| Compound | Space group | Theory | Volume [Å³ per atom] | observed |
|---|---|---|---|---|
| O6 Pa2 Sn1 | P$\bar{1}$ | DFT (r2SCAN) | 14 | - |
| AgHg2AlTe4 | I-42m | DFT (r2SCAN) | 33 | - |
| Bi2 S1 Se2 | Pnma | r2SCAN+rVV10 | 28 | - |
| Na2Mo2O7 | C2/m | DFT (r2SCAN) | 16 | - |
| Ag1 O4 Re1 | I4$_1$/a | r2SCAN+rVV10 | 13 | volume = 14.18 Å³/atom (297 K, diffraction) |
| Cd2ZnSe2S | Cmc21 | HSE06+D3 | 25 | - |
| K14 O24 Pb17 | P1 | DFT (r2SCAN) | 22 | - |
| Ba2 La1 O6 Re1 | P$\bar{1}$ | DFT (r2SCAN) | 16 | - |
| Au4 Hf3 Sn4 | I$\bar{4}$2m | DFT (r2SCAN) | 24 | - |
| B6 In4 O18 Ru1 Ti1 | P$\bar{1}$ | DFT (r2SCAN) | 10 | - |
| Ba1 Pt50 | I4/m | DFT (r2SCAN) | 16 | - |
| Ni1 S4 Ti2 | P2/m | DFT (r2SCAN) | 16 | - |